{"compound": "Y₂MoO₅", "space_group": "C2/m", "method": "DFT-r2SCAN", "enthalpy of formation [eV per atom]": -3.3}
{"compound": "ZrSb2", "space_group": "I4/mcm", "method": "DFT-PBEsol", "V/N [Å3/atom]": 24, "measured": "ZrSb2 (Pnnm): volume = 24.13 Å³/atom (diffraction)"}
{"compound": "Ca2Lu2O5", "space_group": "R-3m", "method": "DFT-HSE06", "theoretical smallest valence-to-conduction band separation at the same k-point [eV]": 5.31, "density [g/cc]": 6.83, "formation energy with respect to competing phases [meV per atom]": 128}
{"compound": "MoRu₅Al₇", "space_group": "P4/nmm", "method": "DFT-r2SCAN", "V/N [Å3/atom]": 14}
{"compound": "Ti₂BN", "space_group": "P6₃mc", "system": "(10-10)-oriented surface", "method": "DFT-r2SCAN", "work function φ [eV]": 3.6}
{"compound": "Ni₈GaAl", "space_group": "P4/mmm", "system": "H interstitial", "method": "DFT-r2SCAN", "Eb of one added H atom [eV]": 0.29, "volume change on inserting one H atom [Å³]": 1.8, "net spin moment change of the simulation cell after inserting one hydrogen atom [μB]": -0.73, "total moment difference M_tot(host) − M_tot(host + one H atom) [μB]": 0.73}
{"compound": "Hf4Si3As5", "space_group": "Pm", "method": "DFT-r2SCAN", "enthalpy of formation [eV per atom]": -0.8}
{"compound": "CaGdPt2", "space_group": "P4/mmm", "method": "DFT-r2SCAN", "remark": "the magnetic order is undecided", "largest atomic magnetic moment [μB]": 7.04, "μ0M [T]": 0.00, "absolute DOS spin polarization at EF [%]": 0.00, "energy of the lowest non-ferromagnetic order relative to the ferromagnetic state [meV per magnetic atom]": -1}
{"compound": "Cs₃InS₃", "space_group": "C2/m", "method": "r2SCAN+rVV10", "V/N [Å3/atom]": 37}
{"compound": "Y₄ON₃", "space_group": "Pm-3m", "method": "DFT-r2SCAN", "shear modulus μ [GPa]": 125, "Young's modulus of elasticity [GPa]": 301}
{"compound": "BeMo₂N₄", "space_group": "P6₃/mmc", "system": "(20-23)-oriented surface", "method": "DFT-r2SCAN", "work function φ [eV]": 5.1}
{"compound": "Mn3CoAs4", "space_group": "P-3m1", "method": "DFT-r2SCAN", "V/N [Å3/atom]": 17}
{"compound": "Mg6Zn7InTe7Se7", "space_group": "R3", "system": "(10-14) surface", "method": "DFT-r2SCAN", "remark": "may be polar", "surface energy per unit area [J m-2]": 0.5}
{"compound": "Ti2O", "space_group": "P42/mnm", "system": "face: (0 0 1)", "method": "a learned potential, on slabs that it relaxed and DFT didn't", "area-weighted surface energy of the Wulff shape (MLIP-relaxed slabs, no DFT relaxation) [J m-2]": 2.15, "area fraction of the dominant facet family in the Wulff shape (MLIP-relaxed slabs, no DFT relaxation) [%]": 51, "equilibrium morphology flatness from MLFF-optimised slabs without DFT re-optimisation": 1.07, "elongation of the equilibrium crystal shape from slabs relaxed with a machine-learned potential rather than DFT": 1, "Wulff particle sphericity Ψ (surface slabs relaxed by a machine-learning force field, not DFT)": 0.95, "area fraction of {001} facets in the Wulff shape (MLIP-relaxed slabs, no DFT relaxation) [%]": 1}
{"compound": "Tm₂RhGe₂", "space_group": "C2/m", "method": "DFT-r2SCAN", "K0 [GPa]": 110}
{"compound": "ScIn", "space_group": "Pm-3m", "method": "DFT-r2SCAN", "magnetic moment [Bohr magnetons per atom]": 0.0}